Q: What does HSE06 give for CaAuSb (P63mc)?
A: The electronic density of states near the Fermi level (within about 0.2 eV) is 0.022 states/eV per atom.

Q: What does PBEsol give for a neutral Ni-on-Hf antisite in HfNi4Al3 (R-3m) (32-atom cell, μi = μi(pure element))?
A: The ΔEf is 1.0 eV.

Task: estimate the HSE06 result for HfRhPtIn (I-4m2) (remark: doubtful: it includes the strain energy of another functional's geometry).
Answer: E_f -1.0 eV per atom

Q: What does PET-OMat-S (machine-learned potential) give for a neutral Zn-on-Bi antisite in Ti6ZnBi (Pm-3) (32-atom cell, μi = μi(pure element))?
A: The ΔEf is -0.2 eV.

Task: estimate the HSE06 result for the (001) facet of BaSe3 (Cmcm) (5.8 Å thick film).
Answer: computed bandgap 1.8 eV
In the lab, bulk BaSe3 (P-421m) shows a band gap of 1.6 eV (powder, optical absorption edge).

Task: estimate the PBEsol result for the (100) facet of U2Ir2Sn (P4/mbm) (3.8 Å thick film).
Answer: magnetization M 0.7 μ_B/atom

Task: estimate the PBEsol result for Cs2NiH4 (I4/mmm).
Answer: volume per atom 22 Å³/atom

Q: What does PET-OMat-S (machine-learned potential) give for TiRh8 (I4/mmm)?
A: The VRH shear modulus G is 123.5 GPa, the isotropic Young's modulus in the Voigt–Reuss–Hill (VRH) scheme is 314.4 GPa, the elastic stiffness constant C11 is 423.2 GPa, the elastic stiffness constant C12 is 94.97 GPa, the elastic stiffness constant C13 is 175.8 GPa and the elastic stiffness constant C33 is 337.7 GPa.